Computed values

| formula | symmetry | case | theory | remark | result | measured |
|---|---|---|---|---|---|---|
| C14H14N4O6 | P-1 | ε_[010] = -1.2%, uniaxial | HSE06+D3 | - | computed smallest direct gap 3.621 eV; energy relative to the unstrained cell 0.109 meV/atom; uniaxial stress, positive in tension -0.217 GPa | - |
| NaBrF6 | R-3m | - | HSE06 | - | computed smallest direct gap 4.955 eV; hole mass (harmonic mean over directions) 1.746 m_e | - |
| Sr4Zr3O10 | I4/mmm | +2% uniaxial strain along [110] | TASK | - | computed smallest direct gap 4.611 eV | - |
| CH3Cl3Sn | Pnma | +1.2% shear strain between [001] and [010] | HSE06+D3(BJ) | - | computed smallest direct gap 5.114 eV; hole mass (harmonic mean over directions) 1.346 m_e | - |
| Bi2Se2Te | R3m | (0001) biaxial strain, ε = +3% | GW (G0W0@PBE) | - | computed smallest direct gap 0.421 eV | unstrained Bi2Se2Te (alloy, R-3m): band gap 0.25 eV (ARPES at 10-80 K) |
| Ga6InN7 | R3 | - | HSE06 | - | computed smallest direct gap 2.512 eV; hole mass (harmonic mean over directions) 0.382 m_e | - |
| Al3BNP3 | Cm | (010) biaxial strain, ε = +2% | revM06 | - | computed smallest direct gap 2.114 eV; median energy of the optical transitions 7.260 eV | - |
| LuOH | F-43m | - | HSEsol | - | computed smallest direct gap 5.464 eV; hole mass (harmonic mean over directions) 1.395 m_e | - |
| C8H12S4 | P-1 | external pressure of 1 GPa | DD-RSH-CAM | - | computed smallest direct gap 4.103 eV | - |
| GeH2ClI | Pna21 | - | LDA | - | computed smallest direct gap 3.501 eV | - |
| TeBr3 | Cm | - | DD-r2SCANH | - | computed smallest direct gap 3.586 eV | - |
| BeLiNaGeSe4 | I-4 | ε_[001] = +0.5%, uniaxial | SCAN0 | - | computed smallest direct gap 4.321 eV | - |
| PNO2F6 | C2/m | external pressure of 1 GPa | HSE06+D3 | - | computed smallest direct gap 5.867 eV | - |
| Sr4Hf3O10 | I4/mmm | at 10 GPa | PBEsol | - | computed smallest direct gap 3.795 eV | - |
| C10H10O4Te2 | P-1 | external pressure of 1.5 GPa | HSE06+D3 | - | computed smallest direct gap 3.582 eV; hole mass (harmonic mean over directions) 1.006 m_e | - |
| lithium hexafluorohafnate | P-31m | external pressure of 9 GPa | QSGW | doubtful: the step to a band edge, which was taken from another method's bands, may not hold here | computed smallest direct gap 14.12 eV | - |
| orthorhombic yttrium orthoaluminate | - | (001) biaxial strain, ε = -0.5% | HSE06 | - | computed smallest direct gap 7.443 eV; energy relative to the unstrained cell 0.694 meV/atom; mean in-plane stress, positive in tension -1.920 GPa | - |
| Al3InAs2P2 | P3m1 | -1.5% axial strain along [11-20] at fixed cross-section | HSE06 | - | computed smallest direct gap 2.441 eV; hole mass (harmonic mean over directions) 0.345 m_e; energy relative to the unstrained cell 2.271 meV/atom; uniaxial stress, positive in tension -2.143 GPa | - |
| C22H14N2 | P21/c | external pressure of 1 GPa | DD-RSH-CAM | - | computed smallest direct gap 3.549 eV | - |
| Al5As4Sb | Imm2 | ε_biax = +3.6% in the (001) plane, all other strains zero | r2SCAN | - | computed smallest direct gap 1.388 eV | - |
| Sn3Zr2S6Se4 | P3m1 | - | r2SCAN+D3(BJ) | - | computed smallest direct gap 1.456 eV | - |
| Mn2GaLiO6 | R3 | alternating spin-up and spin-down (0001) planes | HSE06 | - | computed smallest direct gap 2.970 eV; largest spin moment on one atom 2.908 μB | - |
| double perovskite Sr2AlTaO6 | Fm-3m | - | WC | - | computed smallest direct gap 3.625 eV | - |
| Ba2Ca2Cd2AsPBi2 | Cm | - | r2SCAN0 | - | computed smallest direct gap 1.655 eV | - |